- orthorhombic Ga2Ti in Cmmm, orthorhombic: PBEsol+DMFT calculated band gap Eg 0.00 eV
- Si2C3 in Imma, +0.8% biaxial strain in the (010) plane: GFN1-xTB (tight binding) E_strained − E_unstrained 3.179 meV per atom, average in-plane normal stress (+ tensile, − compressive) 5.527 GPa
- hexagonal NbPd6Ta in P-6m2, hexagonal, (11-20)-plane biaxial strain: -2%: PET-MAD-S 1.6 (machine-learned potential) E_strained − E_unstrained 11.63 meV per atom, average in-plane normal stress (+ tensile, − compressive) -6.183 GPa
- tetragonal Ga2Se2Te in I41md, tetragonal, (100)-plane biaxial strain: -0.5%: HSE06 V/N 29.2 Å³ per atom; vs experiment: unstrained Ga2Se2Te (I41md): volume 28.26 Å³/atom (diffraction)
- monoclinic Cu2S3SiTeZn in Cc, monoclinic: PET-OMat-S (machine-learned potential) bulk modulus 64 GPa
- monoclinic Hf3S5Se5Ti2 in Cm, monoclinic, (010)-plane biaxial strain: -3%, cell clamped out of plane: r2SCAN+D3(BJ) avg. NN distance rNN 2.484 Å, minimum distance from Se to its nearest neighbors 2.469 Å, maximum distance from Se to its first-shell neighbors 2.671 Å
- Pb4CdS5 in I4/mmm: PBEsol lowest optical phonon frequency at Γ (imaginary shown as negative) -51.64 cm^-1, onset energy of strong light absorption (abs. coeff. 10/μm) 1.613 eV, optical reflectivity at a wavelength of 589 nm 47.39 %, index of refraction at 589 nm 5.059, k (589 nm) 1.323, index of refraction at 193 nm 1.133
- hexagonal AsHf6P2 in P-62m, hexagonal: PET-OMat-S (machine-learned potential) shear modulus (VRH average) 65.32 GPa, aggregate Young's modulus Y (VRH) 170.3 GPa, C11 221.1 GPa, C12 100.6 GPa, C13 112.3 GPa, C33 208.9 GPa
- YLuSi2 in Amm2: r2SCAN formation energy -0.88 eV per atom
- tetragonal S4SnZr in P-4m2, tetragonal, uniaxially strained by -1% along [001]: HSE06 calculated band gap Eg 1.81 eV
- monoclinic CdGeO5Sn in C2/c, monoclinic: r2SCAN electron band mass 0.26 mₑ
- orthorhombic Hf2O5Ti in Cmc21, orthorhombic, at 2 GPa: HSE06 net magnetic moment μ 0.25 Bohr magnetons per atom
- monoclinic CaMg2S3 in C2/m, monoclinic: WC (remark: doubtful: it includes the strain energy of another functional's geometry) energy relative to the Immm ordering -8.893 meV per atom
- monoclinic Co6FePt2 in C2/m, monoclinic: HSE06 density of states within about 0.2 eV of the Fermi energy 0.323 states/eV per atom, spin polarization P close to the Fermi level -27.31 %, largest local magnetic moment (spin contribution) 3.272 μ_B
- hexagonal Ag6GaZn in P-6m2, hexagonal, at 6 GPa: r2SCAN lattice constant a 5.640 Å, cell length c 4.606 Å, volumetric mass density 10.24 g cm⁻³, avg. NN distance rNN 2.796 Å, minimum distance from Zn to its nearest neighbors 2.809 Å, maximum distance from Zn to its first-shell neighbors 2.820 Å
- monoclinic NbTa2W8 in C2/m, monoclinic: PBEsol calculated band gap Eg 0.00 eV
- trigonal H6LiMnRb2 in P-3m1, trigonal: PBEsol shear modulus (VRH average) 10.49 GPa, aggregate Young's modulus Y (VRH) 26.15 GPa, C11 36.66 GPa, C12 12.22 GPa, C13 -1.09 GPa, C33 62.12 GPa
- rhombohedral AlCTi2 in R3m, rhombohedral: r2SCAN density of states within about 0.2 eV of the Fermi energy 0.332 states/eV per atom, Fermi-surface average of vF 4.358 10⁵ m/s
- YB2C in Pmma: HISS density of states within about 0.2 eV of the Fermi energy 0.193 states/eV per atom
- orthorhombic CO2 in Cmce, orthorhombic, at 2 GPa: PBE0 calculated band gap Eg 9.38 eV
- monoclinic CoCu10FePd4 in C2/m, monoclinic: PET-OMat-S (machine-learned potential) shear modulus (VRH average) 38.73 GPa, aggregate Young's modulus Y (VRH) 107.0 GPa, Poisson's ratio νH in the Hill approximation 0.381, longitudinal wave velocity of the polycrystalline aggregate 4.614 km s⁻¹, transverse elastic wave velocity in the polycrystal 2.021 km s⁻¹, Debye temperature ΘD from the average sound velocity 289.9 K
- rhombohedral AsB6 in R-3m, rhombohedral, under +1.5% shear between [0001] and [11-20]: LDA E_strained − E_unstrained 1.141 meV per atom, shear stress τ 2.726 GPa
- Nb4Ru4CN3 in I4mm: HSEsol density of states within about 0.4 eV of the Fermi energy 0.363 states/eV per atom
- orthorhombic Al5CoCu2NiRu in Amm2, orthorhombic: PBEsol lattice constant a 2.975 Å, unit cell dimension b 4.073 Å, cell length c 20.42 Å, volumetric mass density 6.453 g cm⁻³, avg. NN distance rNN 2.502 Å, minimum distance from Co to its nearest neighbors 2.445 Å